DFT results

Task: estimate the r2SCAN+rVV10 result for thallium barium iodide (TlBaI3) [No. 129].
Answer: volume 43.0 Å³ per atom

Q: What does r2SCAN+rVV10 give for lithium mercury telluride (Li2Hg2Te3) [No. 119]?
A: The volume is 29.7 Å³ per atom.

Q: What does r2SCAN+D4 give for (HF)3(NF3) [R3]?
A: The volume is 13.3 Å³ per atom.

Task: estimate the r2SCAN+rVV10 result for BiSb [R-3m].
Answer: volume 33.2 Å³ per atom

Q: What does r2SCAN+rVV10 give for SrAgSn intermetallic [No. 194]?
A: The volume is 28.1 Å³ per atom.

Q: What does DFT (PBEsol) give for RhIrAl2 intermetallic [No. 225]?
A: The volume is 13.2 Å³ per atom.

Q: What does r2SCAN+rVV10 give for Br2FPd [No. 5]?
A: The volume is 23.9 Å³ per atom.

Q: What does r2SCAN+rVV10 give for AtBrF2Sr2 [No. 99]?
A: The volume is 24.8 Å³ per atom.

Task: estimate the r2SCAN meta-GGA result for Ba4Cu7Ge3P13 [R3c].
Answer: volume 19.2 Å³ per atom

Task: estimate the r2SCAN+rVV10 result for Ta3O7F [Cmmm].
Answer: volume 14.1 Å³ per atom

Q: What does r2SCAN meta-GGA give for hafnium zirconium cadmium boride (HfZr2CdB4) [No. 187]?
A: The volume is 13.2 Å³ per atom.

Q: What does HSE06+D3 give for cubic perovskite potassium zinc trifluoride?
A: The volume is 13.2 Å³ per atom.
Measurements on it find a volume of 13.29 Å³/atom (diffraction).

Task: estimate the r2SCAN+rVV10 result for BCl4Li [No. 82].
Answer: volume 22.1 Å³ per atom

Task: estimate the r2SCAN meta-GGA result for ZrPt3 intermetallic [No. 139].
Answer: volume 16.4 Å³ per atom
Measurements on ZrPt3 (Pm-3m) find a volume of 15.88 Å³/atom (diffraction).

Task: estimate the r2SCAN+rVV10 result for RbAl3Te5 [Cm].
Answer: volume 34.3 Å³ per atom

Q: What does vdW-DF3-opt2 give for 1T-lithium titanium disulfide [No. 164]?
A: The volume is 15.5 Å³ per atom.
As measured, it has a volume of 16.03 Å³/atom (diffraction).

Q: What does r2SCAN meta-GGA give for I3NO2Rb4 [No. 5]?
A: The volume is 38.7 Å³ per atom.

Q: What does r2SCAN meta-GGA give for Br3CuI2Mg2 [No. 11]?
A: The volume is 30.8 Å³ per atom.

Task: estimate the r2SCAN+rVV10 result for Ac3Sb3Te2Zr [No. 193].
Answer: volume 31.9 Å³ per atom

Task: estimate the r2SCAN+rVV10 result for radium strontium antimonide (RaSrSb) [No. 62].
Answer: volume 41.6 Å³ per atom

Q: What does r2SCAN meta-GGA give for KYO(CO3) [P-6m2]?
A: The volume is 13.8 Å³ per atom.

Q: What does r2SCAN meta-GGA give for WOBr3 (tungsten(V) oxytribromide) [No. 12]?
A: The volume is 27.0 Å³ per atom.

Task: estimate the r2SCAN meta-GGA result for PSiTc [No. 36].
Answer: volume 14.3 Å³ per atom

Q: What does r2SCAN meta-GGA give for lithium boride (LiB3) [No. 127]?
A: The volume is 9.2 Å³ per atom.

Task: estimate the r2SCAN meta-GGA result for BaC2O6Pb [No. 6].
Answer: volume 14.9 Å³ per atom

Q: What does HSE06 hybrid DFT give for PbHfO3 [Amm2]?
A: The volume is 14.2 Å³ per atom.
Experimentally, PbHfO3 (Pbam) has a volume of 14.10 Å³/atom (100 K, diffraction).

Task: estimate the r2SCAN meta-GGA result for lithium yttrium rhodium antimonide (LiYRhSb) [No. 216].
Answer: volume 18.1 Å³ per atom

Q: What does DFT (PBEsol) give for Ba2BiVO6 [Cmc21]?
A: The volume is 18.3 Å³ per atom.

Task: estimate the r2SCAN+rVV10 result for cotunnite (PbCl2) [Pnma].
Answer: volume 25.8 Å³ per atom
Measurements on it find a volume of 25.91 Å³/atom (diffraction).

Q: What does r2SCAN+rVV10 give for KNaCl2 [P4/mmm]?
A: The volume is 26.6 Å³ per atom.

Task: estimate the r2SCAN meta-GGA result for thorium tin carbide (Th3SnC) [No. 63].
Answer: volume 26.3 Å³ per atom

Q: What does r2SCAN meta-GGA give for barium neodymium aluminum oxide (Ba2NdAlO5) [No. 4]?
A: The volume is 16.8 Å³ per atom.